First-principles data

| Crystal | Space group | Case | experimental value | Method | Remark | Result |
|---|---|---|---|---|---|---|
| AgZrZn2 | P4/mmm | - | - | SOGGA | without LO-TO splitting | highest Γ-point phonon frequency 204 cm^-1 |
| WMo<sub>2</sub>H<sub>3</sub> | #63 | - | - | DFT (r2SCAN) | - | formation energy 0.07 eV/atom |
| RhVSb | #216 | 2.5 GPa | - | DFT (PBEsol) | - | density of electronic states g(E) within roughly 0.2 eV on either side of the Fermi level 0.888 states/eV per atom; mean carrier speed at the Fermi energy 1.717 10⁵ m/s; spin polarization near the Fermi level 99.35 %; largest local spin magnetic moment μ<sub>spin</sub> 1.091 μB |
| Sr<sub>2</sub>BaI<sub>6</sub> | #166 | - | - | hybrid DFT (HSE06) | - | calculated lowest direct band-gap energy E<sub>dir</sub> 4.855 eV |
| chalcopyrite AgInSe2 | I-42d | - | formation enthalpy -241.8 kJ/mol, or -0.6265 eV/atom | MS2 | doubtful: it includes the strain energy of another functional's geometry | formation energy -0.37 eV/atom |
| Zr2ZnN | Cmcm | - | - | HISS | - | density of electronic states g(E) within roughly 0.2 eV on either side of the Fermi level 0.310 states/eV per atom |
| CaSr<sub>3</sub>SiGeO<sub>8</sub> | #5 | - | - | r2SCAN+D3(BJ) | - | average electron effective mass 0.43 m_0 |
| CrNb<sub>2</sub>Ti | #123 | lattice parameters set to TiV<sub>2</sub>Cr values | - | hybrid DFT (HSE06) | - | calculated band gap E<sub>g</sub> 0.00 eV |
| GaRhV | #107 | - | - | HSE03 | - | calculated band gap E<sub>g</sub> 0.00 eV |
| InSe | C2/m | +1.5% biaxial strain in the (100) plane, other dimensions held | unstrained InSe (rhombohedral, R3m): smallest direct gap 1.35 eV | DSH | - | calculated lowest direct band-gap energy E<sub>dir</sub> 2.317 eV |
| monoclinic scandium oxide | - | uniaxial strain ∥ [001]: +0.75% | unstrained Sc2O3 (bixbyite, Ia-3): band gap 6.3 eV | HISS | - | calculated lowest direct band-gap energy E<sub>dir</sub> 6.386 eV |
| Cd3Hg3S4Se2 | P3m1 | - | - | WC | - | calculated band gap E<sub>g</sub> 0.00 eV |
| α-nitrogen (N) | - | - | - | vdW-DF3-opt1 | doubtful: the result may have an error that comes from the set-up or the analysis | lowest zone-center optical phonon frequency (negative if imaginary) -26.25 cm^-1 |
| tungsten diphosphide (WP<sub>2</sub>) | #36 | (100) plane strained biaxially by -2% | unstrained WP2 (Cmc21): band gap 0 eV (a metal, no gap) | hybrid DFT (HSE06) | - | calculated band gap E<sub>g</sub> 0.00 eV |
| Pt<sub>2</sub>CaSrGe<sub>2</sub>Si<sub>4</sub> | #38 | - | - | hybrid DFT (HSE06) | - | volume per atom 18.7 A^3/atom |
| WMoSi2C4 | P3m1 | +1% uniaxial strain along [0001] | - | DFT (r2SCAN) | - | lowest zone-center optical phonon frequency (negative if imaginary) 77.97 cm^-1 |